NbSbSi [P4/nmm] was studied in r2SCAN+rVV10, where its mean atomic volume equals 18.1 Å^3/atom.

Within PBEsol, sodium oxide [Fm-3m] is found to have a mean atomic volume of 14.0 Å^3/atom. Experiment gives it a volume of 14.25 Å³/atom (diffraction).